Simulation summary

Ba2Br2CN2 in C2/m, under biaxial strain of -1% in the (001) plane by r2SCAN+D4 -> volume 26.4 Å³/atom
Al4NPSb2 in P-4m2 by LDA -> volume 20.3 Å³/atom
rhombohedral lanthanum orthoferrite in R-3c by PET-OMat-S (machine-learned potential) -> volume 12.5 Å³/atom [measured: LaFeO3 (Pnma): volume = 12.10 Å³/atom (50 K, diffraction)]
AlGa3Se4F4 in P3m1 by PET-MAD-S 1.6+D3(BJ) (machine-learned potential) -> volume 21.3 Å³/atom
Cd2SeS in Cmmm by r2SCAN+D4 -> volume 28.1 Å³/atom
Ge2N2O in Cmc21, under biaxial strain of +0.8% in the (001) plane by r2SCAN -> volume 14.0 Å³/atom [measured: unstrained Ge2N2O (Cmc21): volume = 13.68 Å³/atom (diffraction)]
CuSTeY in Cm by PBEsol -> volume 23.1 Å³/atom
Ga7P5Sb2 in R3m by PBEsol -> volume 22.4 Å³/atom
calcium zirconium oxide (CaZrO3) in R-3 by PBEsol -> volume 13.4 Å³/atom [measured: CaZrO3 (Pm-3m): volume = 12.99 Å³/atom (diffraction)]
GeNb2Ni2Si in P4mm by r2SCAN -> volume 13.9 Å³/atom
LiNaMoSe4 in I-4 by LDA (remark: doubtful: it relaxed to a cell whose proportions differ from the given one's by over 8%) -> volume 27.7 Å³/atom
SSeTe2Zn4 in P-42m by PBEsol -> volume 24.2 Å³/atom